Simulation summary

Q: What does HSE06 give for Sn2Sr3S7 (space group Pbam)?
A: The computed smallest direct gap is 1.34 eV, the computed electronic band gap Eg with SOC included is 1.21 eV and the computed minimum direct band gap with spin-orbit coupling is 1.34 eV.

Q: What does HSE06 give for CrCuBaSe3 (space group Cmcm)?
A: The computed smallest direct gap is 0.59 eV.

As measured, NbNaO3 (Pmc21) has an optical gap of 3.52 eV (at an unstated temperature, from a diffuse-reflectance Tauc plot, on a powder).
Task: estimate the r2SCAN result for Q-phase NbNaO3.
Answer: computed smallest direct gap 2.89 eV

Q: What does HSE06 give for Ba3BiPu2O9 (space group P-3m1)?
A: The computed smallest direct gap is 2.23 eV.

Q: What does HSE06 give for AuSiAs (space group R3m)?
A: The computed smallest direct gap is 1.97 eV, the computed electronic band gap Eg with SOC included is 1.11 eV and the computed minimum direct band gap with spin-orbit coupling is 1.75 eV.

Task: estimate the HSE06 result for Cs2BeHfS4 (space group Fddd).
Answer: computed smallest direct gap 4.01 eV, computed electronic band gap Eg with SOC included 3.89 eV and computed minimum direct band gap with spin-orbit coupling 4.01 eV

Task: estimate the HSE06 result for Y2Te3 (space group Fddd).
Answer: computed smallest direct gap 1.17 eV, computed electronic band gap Eg with SOC included 0.85 eV and computed minimum direct band gap with spin-orbit coupling 0.85 eV

Task: estimate the HSE06 result for La2ONBr (space group C2/m).
Answer: computed smallest direct gap 3.34 eV and computed electronic band gap Eg with SOC included 3.07 eV